Measurements on InGaO3 (P63/mmc) find a volume of 11.42 Å³/atom (diffraction). When InGaO3 [R-3] is calculated with r²SCAN, the atomic volume is 11 Å3/atom. We ran r2SCAN+rVV10 on MgP$_{4}$Te [Pmn2$_{1}$] and found that its bulk modulus B is 32 GPa. We ran r²SCAN on CSiV$_{3}$ [Cmcm] and found that its density is 5.59 g/cm3, its formation energy ΔE$_{cp}$ relative to the most competing phases is 26 meV atom⁻¹, its atomization energy per atom is 5.89 eV per atom and its DOS at E$_{F}$ is 0.58 per eV per atom. We ran r2SCAN with the coupling to phonons on AsSSc [P3m1] (spin-orbit: if heavy) and found that its Sommerfeld coefficient γ (r2SCAN, SOC-corrected where applicable) is 2.50 mJ/(mol K²). We ran HSE06 on Ag$_{2}$AsCuSe$_{4}$ [I-42m] and found that its ΔH$_{f}$ is -0.1 eV per atom. When C$_{3}$ScW$_{2}$ [P-6m2] is calculated with linear response in r2SCAN, the e-ph coupling parameter λ from the r²SCAN meta-GGA is 0.69. We ran r²SCAN on Sc$_{3}$Se$_{4}$ [Cmmm] and found that its polarization-dependent reflectance difference (633 nm) is 9 points, its mean interband contribution to Im ε between 800 and 2500 nm is 0.6, its average C$_{abs}$/V of a small sphere in water (λ = 700–1350 nm) is 12.7 μm² per μm³ and its average C$_{abs}$/V of a small sphere in water (λ = 400–700 nm) is 6.4 μm² per μm³. When Bi$_{2}$In$_{4}$S$_{9}$ [P2$_{1}$/m] is calculated with strained cells' stresses (r2SCAN+rVV10), the longitudinal elastic constant c$_{l}$ (input to AMSET) is 67 GPa. We ran r2SCAN+rVV10 on the (031) surface of BPH4 [Amm2] and found that its surface energy is 0.2 J/m^2. When CuMn$_{2}$Te$_{3}$ [Imm2] (double counting: following, bands: r2scan, kelvin: 600, wavelength: 5000) is calculated with r2SCAN+DMFT at 600 K with no U on the anions, paramagnetic, from the conductivity under 0.5 eV, the DMFT plasma frequency from the optical conductivity below 0.5 eV is 2.59 eV. We ran isotropic Eliashberg theory in r2SCAN on LaSi$_{2}$Zn$_{2}$ [I4/mmm] and found that its T$_{c}$ (isotropic Migdal–Eliashberg) is 1.1 K. We ran PBEsol on O$_{9}$P$_{2}$Sb$_{2}$Tl$_{2}$(001) surface [P2$_{1}$/c] and found that its surface energy is 0.2 J/m^2. When AlCu$_{6}$Zn$_{2}$ [Cmmm] is calculated with r²SCAN, the r2SCAN resistivity of a square wire of width 8 nm at room temperature, including any spin-orbit correction is 12.5 μΩ-cm, the electron transport relaxation time τ$_{tr}$ at room temperature (Drude model, r2SCAN, incl. any SOC correction) is 15.5 fs, the phonon-limited resistivity at 77 K from the Ziman formula (r2SCAN, including any spin-orbit correction) is 0.70 μΩ-cm, the ħω_p (r2SCAN, incl. any SOC correction) is 8.61 eV, the temperature coefficient of the phonon-limited resistivity at room temperature (r2SCAN, with any spin-orbit correction) is 0.360 % per K and the resistivity along the most resistive direction divided by that along the least resistive (r²SCAN, any spin-orbit correction included) is 1.07. We ran r2SCAN+rVV10 on scheelite-type yttrium vanadate [I4$_{1}$/a] and found that its ΔH$_{f}$ is -3.3 eV per atom. We ran r2SCAN+U on Mg$_{3}$MnO$_{4}$ [R-3m] and found that its maximum magnetic moment on an individual atom is 4.23 Bohr magnetons, its saturation magnetic polarisation J$_{s}$ is 0.00 T and its E(lowest non-FM order) − E(FM) is -52 meV per magnetic atom. We ran r²SCAN on In4Sn3 [R-3m] and found that its ΔH$_{f}$ is 0.1 eV per atom.